DFT results

* rhombohedral La₃Rh₇Pd₂ in No. 166: r²SCAN net moment 0.00 μB per atom
* MAB phase Mn2AlB2 in Cmmm: r²SCAN volume 9.6 Å³ per atom [experiment: volume 9.35 Å³/atom (diffraction)]
* monoclinic ScSbO₄ in No. 15: HSE06 (on a learned potential's structures, which DFT didn't relax again where its forces were small, with any size correction from that potential's own relaxations, and in HSE06's lattice) migration barrier for interstitial Cu along the easiest path, by HSE06 1.25 eV
* tetragonal Cs₂Te₄O₉ in No. 122: r²SCAN (remark: without LO-TO splitting) top optical phonon 791 cm⁻¹
* face-centered cubic La: r²SCAN net moment 0.00 μB per atom
* orthorhombic Y₂NiGaGe₅ in No. 38: r²SCAN shear modulus 56 GPa, Young's modulus 138 GPa
* Fe7InN2 in Fm-3m, neutral N vacancy, N-rich: r²SCAN defect formation energy 0.88 eV
* rhombohedral Bi₂SeS₂ in No. 166: r2SCAN+rVV10 net moment 0.00 μB per atom
* orthorhombic La₄Co₃O₉ in No. 62: r²SCAN shear modulus 49 GPa, Young's modulus 132 GPa
* hexagonal CaCu₂Al₃ in No. 191: r²SCAN density 4.06 g/cm³, energy above competing phases -9 meV/atom, cohesive energy 3.80 eV/atom, states at Fermi level 0.25 per eV per atom
* Y4Co4Ga in C2/m: r²SCAN (remark: the magnetic order is undecided) largest atomic moment 1.39 μB, magnetisation 0.22 T, size of the spin polarisation at Fermi level 3 %, lead of parallel spins over the best other order 0.0 meV per magnetic atom
* Zn2In2Se5 in R3m: HSE computed least direct gap 0.54 eV